DFT results

We ran rev-vdW-DF2 on monoclinic ordered Cs1.5Rb0.5PdTe2 (space group C2, no. 5) (at a pressure of 1 GPa) and found that its computed bandgap energy is 0.63 eV.
When tetragonal AuNiHfTi (space group P4mm, no. 99) (keeping the TiTaNiAu lattice) is calculated with r²SCAN-L, the DOS within ~0.2 eV of EF is 0.609 states/eV per atom and the average electron speed at the Fermi level is 3.474 10⁵ m/s.
Measurements on CeO2 (Fm-3m) find a smallest direct gap of 3.27 eV (cubic fluorite, powder, UV-vis absorption). We ran r²SCANh on ceria (ceric oxide) (space group Fm-3m, no. 225) and found that its computed minimum vertical band gap is 3.209 eV.
When SrCa2O3 (space group P-3m1) (at 3 GPa) is calculated with HSE06+BSE, the RI at 589 nm (incl. excitons) is 2.028.
We ran r²SCAN on cubic Ni5Sc (space group F-43m, no. 216) (+1.6% equibiaxial strain in (111)) and found that its lowest optical phonon frequency at Γ (imaginary shown as negative) is 99.55 cm-1.
We ran PET-OMat-S+D3(BJ) (machine-learned potential) on BaTiNb2O8 (space group P-3m1) (-1.5% uniaxial strain along [11-20]) and found that its strain energy is 0.960 meV atom⁻¹ and its σ_uniaxial (tensile > 0) is -1.183 GPa.
We ran r²SCAN on rhombohedral ordered Sn2.5Si1.5C (space group R3m, no. 160) and found that its computed bandgap energy is 0.00 eV.
When monoclinic In4AgAu (space group P2/m, no. 10) (keeping the AuAgSn4 lattice) is calculated with GGA-PBEsol (remark: without LO-TO splitting), the highest phonon wavenumber at q = 0 (without LO–TO splitting) is 133 cm-1.
When monoclinic Ni2Mo3 (space group C2/m, no. 12) (keeping the Fe3Ni2 lattice) is calculated with PBEsol+SOC, the computed bandgap energy is 0.00 eV.
Experimentally, SrWO4 (I41/a) has a refractive index of 1.8618 (at 589 nm, in the basal plane). We ran SOGGA on scheelite-type strontium tungsten oxide and found that its one-third of the trace of the high-frequency dielectric tensor is 3.574, its n_avg (long-wavelength limit, mean over directions) is 1.891 and its extraordinary minus ordinary refractive index is 0.013.
We ran HSE06+D3(BJ) on monoclinic ordered Hf0.5Ti0.5Te2 (space group P2/m, no. 10) (at a pressure of 1.5 GPa) and found that its computed bandgap energy is 0.00 eV.
When orthorhombic Zr2WTaC4 (space group Pmm2, no. 25) is calculated with PET-OMat-S (machine-learned potential), the enthalpy of formation is -0.13 eV/atom.
When monoclinic AlZnCu4 (space group C2/m, no. 12) (-1.5% equibiaxial strain in (100)) is calculated with GGA-PBEsol, the distance from zinc to the furthest atom in its first coordination sphere is 2.662 Å and the εzz (z normal to the (100) plane) is 1.700 %.
We ran EAM (force field) on monoclinic ordered Ti2Mo0.5W0.5Al3 (space group C2/m, no. 12) (+1.6% axial strain along [010] at fixed cross-section) and found that its strain energy is 1.106 meV atom⁻¹ and its σ_uniaxial (tensile > 0) is 1.291 GPa.
When tetragonal Mo3TiTa (space group I4mm, no. 107) is calculated with MS1, the atomic volume is 16.0 Å³/atom.
When monoclinic Al2Ga3InN6 (space group Cm, no. 8) is calculated with r²SCAN, the lowest optical phonon frequency at Γ (imaginary shown as negative) is 99.84 cm-1.
When hexagonal Ir3Co2Ti3 (space group P-62m, no. 189) (-3.6% axial strain along [0001] at fixed cross-section) is calculated with CHGNet 0.3.0 (machine-learned potential), the strain energy is 14.20 meV atom⁻¹ and the σ_uniaxial (tensile > 0) is -10.16 GPa.
We ran PET-OMAD-S (machine-learned potential) on monoclinic Mg2SnRb2Te4 (space group C2/m, no. 12) and found that its enthalpy of formation is -0.82 eV/atom.
We ran r²SCAN on tetragonal ZnCs2SiTe4 (space group I-42m, no. 121) (remark: without LO-TO splitting) and found that its highest phonon wavenumber at q = 0 (without LO–TO splitting) is 353 cm-1.
We ran HSEsol on NaLiS (space group F-43m) and found that its computed minimum vertical band gap is 4.056 eV.
We ran r²SCAN on cubic AlTiSc2 (space group Fm-3m, no. 225) and found that its net magnetic moment μ is 0.98 Bohr magnetons per atom.
We ran r²SCAN on tetragonal ordered In0.8Ga0.2As0.8Sb0.2 (space group I-4m2, no. 119) (+1.5% equibiaxial strain in (001)) (remark: without LO-TO splitting) and found that its highest phonon wavenumber at q = 0 (without LO–TO splitting) is 233 cm-1.
When rhombohedral ordered ZrPtGe0.5Sn0.5 (space group R3m, no. 160) is calculated with r²SCAN, the ρ_calc is 10.25 g/cm^3, the avg. NN distance rNN is 2.676 Å, the lattice parameter a is 4.437 Å, the c is 21.77 Å and the mean first-shell distance at the Zr site is 2.901 Å.
When cubic ordered RbCd0.5Zn0.5F3 (space group Fm-3m, no. 225) is calculated with GAM, the enthalpy of formation is -2.60 eV/atom.
When cubic W4TiSc (space group F-43m, no. 216) is calculated with HSE12s, the computed bandgap energy is 0.00 eV.
When rhombohedral Pb3Mg2S3Se2 (space group R-3m, no. 166) is calculated with MACE-MPA-0 (machine-learned potential), the atomic volume is 24.6 Å³/atom.
When tetragonal GaAg2BS4 (space group I-4, no. 82) is calculated with HSE, the atomic volume is 18.9 Å³/atom.
We ran GGA-PBEsol on AlB2N3 (space group Imm2) (at 2 GPa) (remark: without LO-TO splitting) and found that its highest phonon wavenumber at q = 0 (without LO–TO splitting) is 951 cm-1.
When cubic AlAuTi (space group F-43m, no. 216) (keeping the HfAuAl lattice) is calculated with r²SCAN, the computed minimum vertical band gap is 0.927 eV.
We ran GGA-PBEsol on rhombohedral Fe3VZr2 (space group R-3m, no. 166) and found that its elastic stiffness c13 is 130.3 GPa, its elastic stiffness c33 is 224.4 GPa, its elastic stiffness c44 is 40.47 GPa, its largest local magnetic moment (spin contribution) is 0.928 μB, its VRH Poisson's ratio is 0.351 and its longitudinal sound velocity vl (polycrystalline) is 5.683 km/s.
We ran GGA-PBEsol on tetragonal Al2ZnTi3 (space group P4/mmm, no. 123) and found that its atomic volume is 15.4 Å³/atom.
When NbTi2Mo5 (space group I4/mmm) (on the lattice of NbW2Mo5) is calculated with WC, the DOS within ~0.2 eV of EF is 1.070 states/eV per atom.